crystal	space group	case	functional	remark	result	measured
BaMg2Sb2	P-3m1	under 3 GPa	PET-OMat-S (machine-learned potential)	-	volume 30.8 Å³ per atom	BaMg2Sb2 (P-3m1) at ambient pressure: volume = 31.92 Å³/atom (diffraction)
NiCuAl	P3m1	-	PBEsol	without LO-TO splitting	highest zone-center phonon 347 cm⁻¹	-
clausthalite (lead monoselenide)	-	(001)-plane biaxial strain: +2.25%	r2SCAN	-	hole mass (harmonic mean over directions) 0.147 m_e; energy relative to the unstrained cell 11.42 meV/atom; mean in-plane stress, positive in tension 2.698 GPa	unstrained PbSe (Fm-3m): hole mass = 0.34 m_e (weighted average)
TaMo3	P4/mmm	same cell size and shape as WMo3	r2SCAN	-	mean Fermi velocity 7.183 10⁵ m/s	-
Hg4TeSe3	P-43m	-	PBE	-	volume 32.3 Å³ per atom	-
NbTiMo2	Fm-3m	-	PET-OMAD-S (machine-learned potential)	-	shear modulus (Hill average) 35.23 GPa; Young's modulus (Hill average) 99.20 GPa; elastic constant C11 260.6 GPa; elastic constant C12 139.1 GPa; elastic constant C44 24.05 GPa; Poisson's ratio (Hill average) 0.408	-
rhombohedral germanium(II) telluride	-	under 4.5 GPa	PBEsol	-	lattice constant a 4.077 Å; lattice constant c 10.08 Å; density 6.877 g/cm³; mean distance to the nearest neighbour 2.810 Å; shortest distance from Ge to its first shell of neighbours 2.810 Å; longest distance from Ge to its first shell of neighbours 2.978 Å	GeTe (R3m) at ambient pressure: a = 4.162, c = 10.672 Å (polycrystal, 295 K, XRD), density = 6.19 g/cm³ (298 K)
lead(II) titanate	P4mm	under biaxial strain of +2.25% in the (001) plane, other dimensions fixed	r2SCAN0	-	calculated smallest direct gap 4.548 eV	-
AgCuSb2	P-3m1	-	WC	-	density of states within about 0.2 eV of the Fermi level 0.430 states/eV per atom; mean Fermi velocity 7.706 10⁵ m/s	-
β-brass (CuZn)	-	under 12 GPa	RPBE	doubtful	density of states within about 0.2 eV of the Fermi level 0.244 states/eV per atom	-
RbYS2	R-3m	-	GW (G0W0 from PBE)	-	calculated band gap 3.68 eV	RbYS2 (R-3m): band gap = 4.04 eV (doped, band edge in photoluminescence excitation)
CaZnSbF	P4/nmm	-	LDA	-	volume 18.5 Å³ per atom	-
columbium carbide	P6_3/mmc	-	PBEsol	doubtful	mean Fermi velocity 4.337 10⁵ m/s	-
hexagonal tungsten monocarbide	-	-	r2SCAN	-	phonon-limited resistivity at 300 K 12.8 μΩ cm	resistivity = 20 μΩ cm (δ-WC, hexagonal)
GaAlN2	R3m	+0.5% uniaxial deformation along [1-100]	PET-OMAD-S+D3(BJ) (machine-learned potential)	-	volume 10.8 Å³ per atom	-
alpha-trimagnesium diantimonide	-	under 1 GPa	PBE+D4	doubtful: the cell isn't fully relaxed	volume 25.8 Å³ per atom	Mg3Sb2 (P-3m1) at ambient pressure: volume = 26.18 Å³/atom (diffraction)